Calculated properties

AuNbP<sub>2</sub> [R-3m, no. 166], on the lattice of AgNbP2
functional: DFT (PBEsol)
avg. NN distance r<sub>NN</sub>: 2.596 Å
avg. NN distance at the Au site (12 neighbors): 2.946 Å

Y<sub>3</sub>TiN<sub>4</sub> [Pm-3m, no. 221]
functional: SevenNet-l3i5 (machine-learned potential)
Hill-averaged shear modulus G<sub>H</sub>: 109.1 GPa
aggregate Young's modulus Y (VRH): 274.7 GPa
elastic stiffness constant C<sub>11</sub>: 342.2 GPa
elastic stiffness constant C<sub>12</sub>: 113.9 GPa
elastic stiffness constant C<sub>44</sub>: 105.8 GPa

Al<sub>3</sub>Ni<sub>2</sub> [R-3m, no. 166], +1% biaxial strain in the (11-20) plane
functional: DFT-LDA
electronic density of states near the Fermi level (within about 0.2 eV): 0.629 states/eV per atom

TaRu [P4/mmm, no. 123], +3.6% uniaxial strain along [100]
functional: DFT (PBEsol)
electronic density of states near the Fermi level (within about 0.2 eV): 1.046 states/eV per atom
mean magnitude of the group velocity on the Fermi surface: 4.514 10⁵ m/s
E(ε) − E(0): 13.08 meV/atom
σ<sub>uniaxial</sub> (tensile > 0): 6.274 GPa

TiV<sub>4</sub>Si<sub>3</sub> [I4/mcm, no. 140], -2.4% biaxial strain in the (001) plane
functional: r2SCAN meta-GGA
volume: 13 Å³ per atom

In<sub>2</sub>SSe<sub>2</sub> [P-3m1, no. 164], +2% biaxial strain in the (0001) plane, other dimensions held
functional: DFT-LDA
E(ε) − E(0): 7.943 meV/atom
average in-plane normal stress (+ tensile, − compressive): 2.592 GPa

NbW<sub>2</sub>MoS<sub>8</sub> [P3m1, no. 156]
functional: DFT (PBEsol)
remark: doubtful
electronic density of states near the Fermi level (within about 0.4 eV): 0.183 states/eV per atom

InP (indium monophosphide) [R-3m, no. 166]
functional: DFT (PBEsol)
volume: 26 Å³ per atom
observed: InP (F-43m): volume = 25.27 Å³/atom (diffraction)

ScB3N4 [Pmm2], on the lattice of AlB3N4
functional: DFT-LDA
electronic density of states near the Fermi level (within about 0.2 eV): 0.171 states/eV per atom

Ga<sub>2</sub>Al<sub>3</sub>P<sub>5</sub> [I-4m2, no. 119], at 4.5 GPa
functional: DFT (PBE)
theoretical energy band gap: 1.5 eV

ScAlP<sub>2</sub> [P3m1, no. 156]
functional: DFT (PBE)
density: 2.364 g/cc
avg. NN distance r<sub>NN</sub>: 2.430 Å
unit cell dimension a: 4.033 Å
lattice parameter c: 6.678 Å
avg. NN distance at the P site (4 neighbors): 2.483 Å

LiPtIn<sub>2</sub> [Fm-3m, no. 225]
functional: optB86b-vdW
volume: 18 Å³ per atom

MoNi<sub>3</sub>Ge<sub>2</sub>Si<sub>2</sub> [Pm, no. 6]
functional: DFT (PBEsol)
volume: 13 Å³ per atom

YGaO3 [R-3], R-3 order with 43% unlike pairs
functional: DFT (PBEsol)
theoretical energy band gap: 2.2 eV

Fe<sub>2</sub>Co<sub>3</sub>Ni<sub>3</sub> [P-4m2, no. 115], -2.4% biaxial strain in the (001) plane
functional: revPBE
electronic density of states near the Fermi level (within about 0.2 eV): 0.746 states/eV per atom
spin polarization near the Fermi level: -58.79 %
largest atomic spin magnetic moment: 2.845 μ_B

Zr<sub>3</sub>Ag<sub>4</sub>Ge<sub>2</sub> [P-62m, no. 189], -2% biaxial strain in the (0001) plane
functional: DFT (PBE)
unit cell dimension a: 6.804 Å
lattice parameter c: 4.190 Å
density: 8.406 g/cc
avg. NN distance r<sub>NN</sub>: 2.697 Å
shortest Ge nearest-neighbour distance: 2.583 Å
longest Ge bond length in the first coordination shell: 2.919 Å